First-principles data

crystal  space group  case  theory  remark  result  experiment
3R-silver gallium oxide  -  -  PBEsol+SOC  -  theoretical widest gap near the Fermi level 0.619 eV; theoretical gap between filled and empty levels 0.619 eV  optical gap = 2.4 eV (powder, optical onset)
Li3IrO4  P-1, #2  -  GGA-PBEsol  -  theoretical widest gap near the Fermi level 0.227 eV; theoretical gap between filled and empty levels 0.227 eV  -
Ag2CdP2S6  -  sheet  r²SCAN  -  theoretical widest gap near the Fermi level 2.448 eV; theoretical gap between filled and empty levels 2.448 eV  -
silver carbonate  P21/m, #11  Be incorporated on the C sublattice (Be_C), 1-in-6 replacement  DD-r2SCANH  -  theoretical widest gap near the Fermi level 1.575 eV; theoretical gap between filled and empty levels 0.676 eV  undoped Ag2CO3 (monoclinic, P21/m): band gap = 2.36 eV (powder, UV-vis diffuse reflectance)
KSnFI2  P21/m, #11  -  HSE06+D3(BJ)  -  theoretical widest gap near the Fermi level 3.346 eV; theoretical gap between filled and empty levels 3.346 eV  -
ordered Ba0.5Sr0.25Ca0.25S  P2/m, #10  Se incorporated on the S sublattice (Se_S) (next to 3 Ba, 2 Ca and 1 Sr), 25% Se substitution  HSEsol  -  theoretical widest gap near the Fermi level 2.845 eV; theoretical gap between filled and empty levels 2.845 eV  -
Mg2GeSe4  I-42m, #121  neutral Se-on-Ge antisite (Se_Ge), 35-site supercell  LDA  -  theoretical widest gap near the Fermi level 1.255 eV; theoretical gap between filled and empty levels 1.255 eV  undoped Mg2GeSe4 (orthorhombic, Pnma): band gap = 2.02 eV (single crystal)
ordered Sn0.2Si0.8  Imma, #74  neutral Si interstitial (Si_i), 50-site supercell  HSE  doubtful: the moment doesn't fit the electron count, so bands are partly filled on this k-mesh  theoretical widest gap near the Fermi level 0.279 eV; theoretical gap between filled and empty levels 0.000 eV; net spin moment of the cell 0.999 μB; largest spin moment on one atom 0.120 μB  -
TlBr2I  C2/m, #12  -  DD-r2SCANH  -  theoretical widest gap near the Fermi level 2.854 eV; theoretical gap between filled and empty levels 2.854 eV  -
defect wurtzite HC2N3  -  neutral Li interstitial (Li_i), 72-site supercell  LDA  -  theoretical widest gap near the Fermi level 3.997 eV; theoretical gap between filled and empty levels 0.000 eV  -
TiAl2Br8  C2/c, #15  Hg incorporated on the Al sublattice (Hg_Al), 1-in-8 replacement  HSE06+D3(BJ)  doubtful  theoretical widest gap near the Fermi level 1.330 eV  -
ScAlNb2O8  Cm  neutral O vacancy (site 8 of 8), 36-atom cell  MS-B86bl  -  theoretical widest gap near the Fermi level 2.577 eV; theoretical gap between filled and empty levels 1.017 eV  -